formula	space group	case	theory	remark	calculated band gap E_g [eV]	experimental value
Sr2OsC2	P-3m1	-	DFT (r2SCAN)	-	0.00	-
RuNb2O7	P1	-	r²SCAN+rVV10	-	0.36	-
InTiO	P4/nmm	-	DFT (r2SCAN)	-	0.00	-
K2Ba2SCl4	Pm	-	DFT (r2SCAN)	-	2.49	-
NdPd3H4	I4/mmm	-	r²SCAN+rVV10	4f levels left out	0.00	-
HgPd3Te4	P-3m1	-	hybrid DFT (HSE06)	-	0.00	-
SrMgH4	Cmc21	-	hybrid DFT (HSE06)	-	3.70	-
CaMg2Te3	Pnma	-	DFT (r2SCAN)	-	2.47	-
PdCrSe3	P-31m	-	r²SCAN+rVV10	-	0.00	-
LiMnP	Pbam	-	hybrid DFT (HSE06)	-	1.18	-
PbZnO3	R-3	-	hybrid DFT (HSE06)	-	1.39	-
BeWN2	R3m	-	hybrid DFT (HSE06)	-	1.88	-
Nb4Fe2Ge	Cmmm	-	DFT (PBEsol)	-	0.00	-
V3C2	C2/m	ISPIN = 1	DFT (r2SCAN)	-	0.00	-
CoIrO3	P-1	-	r²SCAN+U	-	0.15	-
MnP-type molybdenum monoarsenide	-	-	r²SCAN+rVV10	-	0.00	-
Be4As2S	P42/nmc	-	hybrid DFT (HSE06)	-	1.23	-
lithium chloride	P63/mmc	-	hybrid DFT (HSE06)	-	7.74	LiCl (phase not stated): band gap = 9.4 eV (minimum gap)
CdZnB2As4	I-42m	-	r²SCAN+rVV10	-	0.00	-
ordered Mg0.25Zn0.75S	R3c	-	hybrid DFT (HSE06)	-	2.53	Mg0.25Zn0.75S (alloy, P63mc): band gap = 3.95 eV (film, 300 K, optical transmission)
AlCrGeSe5	Pnma	-	r²SCAN+rVV10	-	0.58	-
CdTlAs	R-3m	-	DFT (r2SCAN)	-	0.00	-
Ba2TcO4	I4/mmm	-	hybrid DFT (HSE06)	-	2.91	-
Ti5Ge	P63/mmc	-	DFT (r2SCAN)	-	0.00	-
Al2O3	Amm2	-	DD-r²SCANH	-	8.22	Al2O3 (sapphire, R-3c): band gap = 9.0 eV (300 K)
K2Cd4MnO4(ClO4)(OH)8	P-1	-	DFT (r2SCAN)	-	0.60	-
Th10Hf5TiO32	P2	-	hybrid DFT (HSE06)	-	5.14	-
Cu2CoTiS4	I-42m	-	hybrid DFT (HSE06)	-	1.60	-
SnS6	P-1	-	hybrid DFT (HSE06)	-	1.65	-
YSe2S	Cmcm	-	hybrid DFT (HSE06)	-	0.00	-
Sc3Fe2Si3	Cmcm	-	DFT (r2SCAN)	-	0.00	-
Be3In2O4	P42/nnm	-	DFT (r2SCAN)	-	0.00	-